YSc2Al3N6 (space group P2/m) by DFT-PBEsol => volume 10.8 Å³ per atom
CdSn4Te5 (space group I4/mmm) by DFT-r2SCAN => density of states within about 0.2 eV of the Fermi level 0.092 states/eV per atom
Ag8As (space group I4/mmm) by DFT-r2SCAN => lattice constant a 8.708 Å, lattice constant c 4.147 Å
rhombohedral graphite (C) (space group R-3m), substitutional S dopant, 1 out of 50 by DFT-r2SCAN (remark: doubtful: it includes the strain energy of another functional's geometry) => substitution energy 4.06 eV
Ag14GaSn (space group Amm2), neutral Ag vacancy (site 1 of 7), calculated in a cell of 32 atoms by DFT-PBEsol => density of states within about 0.4 eV of the Fermi level 0.300 states/eV per atom
(001)-oriented CoCu3Sn6 surface (space group P21/c), 18.2 Å slab by DFT-r2SCAN => mean distance to the nearest neighbour 2.571 Å, distance between the film's outermost nuclei 17.41 Å, shortest distance between two atoms 2.411 Å
(010)-oriented TaMo surface (space group C2/m), 9.0 Å slab by DFT-HSE06 => work function 4.68 eV
(10-10)-oriented PbAl2ZrO6 surface (space group P-3m1), 9.0 Å slab by DFT-PBEsol => ionization energy 4.64 eV
CaPbSn2S4 (space group Imma) by DFT-r2SCAN (remark: doubtful: the gap is so narrow that the bands may be inverted) => hole mass (harmonic mean over directions) 0.077 m_e
RbCaBrI2 (space group P21/m) by GAM (remark: doubtful: it includes the strain energy of another functional's geometry) => formation energy -1.66 eV per atom
C15 LaRh2 (space group Fd-3m), Ag substituting for Rh, 1 in 16 by HISS (remark: doubtful: the average over energy may be far from the value at the Fermi level itself, and can even change the other way) => density of states within about 0.4 eV of the Fermi level 0.419 states/eV per atom
SrPd4In6 (space group I-42m), substitutional Zn impurity at the Pd site, 1 out of 12 by optB88-vdW (remark: doubtful: it includes the strain energy of another functional's geometry) => substitution energy 0.89 eV
MgZn3Sn2O8 (space group Imm2), neutral Zn vacancy (6-fold site), calculated in a cell of 28 atoms by HISS => computed widest gap near the Fermi level 1.919 eV, computed gap between filled and empty levels 0.372 eV, largest spin moment on one atom 0.551 μB
BaAlBO3F2 (space group P63/m), neutral O vacancy, 48-atom cell by DFT-HSE06 => computed widest gap near the Fermi level 5.685 eV, computed gap between filled and empty levels 5.685 eV; vs experimental value: undoped BaAlBO3F2 (P-62c): optical gap 7.52 eV (UV absorption edge)
NbIr (space group Pmma), Fe substituting for Nb (site 2 of 2), 1 in 12 by DFT-PBEsol => density of states within about 0.4 eV of the Fermi level 0.816 states/eV per atom, spin polarisation near the Fermi level -3.33 %, largest spin moment on one atom 1.531 μB
BaPdGe (space group P213) by DFT-r2SCAN => density of states within about 0.4 eV of the Fermi level 0.317 states/eV per atom